GGA-PBEsol gives SrCuSeF (P4/nmm) an atomic volume of 18 Å³/atom. In the lab, SrCuSeF (P4/nmm) shows a volume of 18.25 Å³/atom (diffraction).

BEEF-vdW predicts that SrCu2O3 (Pmmn) has an atomic volume of 14 Å³/atom.

PET-MAD-S 1.6 (machine-learned potential) predicts that A15 trivanadium silicide (uniaxially strained by -3% along [110]) has an atomic volume of 13 Å³/atom. In the lab, unstrained V3Si (Pm-3n) shows a volume of 13.03 Å³/atom (diffraction).

PET-OMat-S (machine-learned potential) gives CdMg3O4 (P-4m2) an atomic volume of 13 Å³/atom.

Stillinger-Weber (force field) gives Cd5STe4 (R3m) an atomic volume of 32 Å³/atom.

PET-MAD-S 1.6 (machine-learned potential) gives InAl3PAs3 (Pmm2) (uniaxially strained by -1% along [010]) an atomic volume of 23 Å³/atom.

PET-MAD-S 1.6 (machine-learned potential) gives wurtzite cadmium telluride an atomic volume of 35 Å³/atom. When CdTe (F-43m) is measured, the volume is 34.01 Å³/atom (diffraction).

GGA-PBEsol gives V4FeCo5Al2 (I4/mmm) an atomic volume of 12 Å³/atom.

BLYP+D3 gives GaAlB3N5 (R3m) an atomic volume of 8 Å³/atom.

r²SCAN gives Sc4S4TeSe (Imm2) an atomic volume of 32 Å³/atom.

optB88-vdW predicts that NbTaSi2C4 (P3m1) (uniaxially strained by -2.4% along [11-20]) has an atomic volume of 12 Å³/atom.

GGA-PBEsol predicts that Cu3Ag (I4/mmm) has an atomic volume of 13 Å³/atom.

r2SCAN+D4 gives BaMg2As2O8 (R-3) an atomic volume of 13 Å³/atom.

r2SCAN+SOC gives Ba3SrZnCd (Amm2) an atomic volume of 44 Å³/atom.

r²SCAN gives SnSi2Ge2 (Cm) an atomic volume of 24 Å³/atom.

r²SCAN predicts that CaCu2Zn2 (I4/mmm) has an atomic volume of 17 Å³/atom.

rVV10 gives CdSnGe2O6 (R3) (remark: doubtful: it relaxed to a cell whose proportions differ from the given one's by over 8%) an atomic volume of 13 Å³/atom.

PET-OMat-S (machine-learned potential) gives CdHg4Zn3S8 (R3m) an atomic volume of 24 Å³/atom.

MACE-MPA-0 (machine-learned potential) predicts that Ir2InGe (P4/mmm) has an atomic volume of 16 Å³/atom.

GGA-PBEsol predicts that AlTeS (Cmcm) (at 4.5 GPa) has an atomic volume of 21 Å³/atom.

rSCAN predicts that CsTl2I3 (P-3m1) has an atomic volume of 48 Å³/atom.

r²SCAN predicts that AlBN2 (R3m) has an atomic volume of 8 Å³/atom.

r2SCAN+SOC predicts that TaNb2Au6 (R-3m) (under 2 GPa pressure) has an atomic volume of 17 Å³/atom.

GGA-PBEsol gives MgZrPtAg (F-43m) an atomic volume of 18 Å³/atom.

rigid-ion Morse (force field) gives Ba2Sr2CaO5 (Cm) an atomic volume of 18 Å³/atom.

GGA-PBEsol gives MgPt2In (P4/mmm) an atomic volume of 16 Å³/atom.

SevenNet-0 (machine-learned potential) predicts that Sn3NbGa2N2 (P3m1) has an atomic volume of 20 Å³/atom.

r2SCAN-L gives WPdPt (Cmcm) an atomic volume of 15 Å³/atom.

GGA-PBEsol predicts that HfPd5Al (P4/mmm) has an atomic volume of 16 Å³/atom.

r²SCAN gives CsK2InCl6 (R3) an atomic volume of 35 Å³/atom.

MACE-MPA-0 (machine-learned potential) predicts that MnCoNi4 (Pmm2) has an atomic volume of 11 Å³/atom.

PBEsol0+SOC predicts that CsRbCd2P2 (P4mm) (+1.6% biaxial strain in the (001) plane) has an atomic volume of 28 Å³/atom.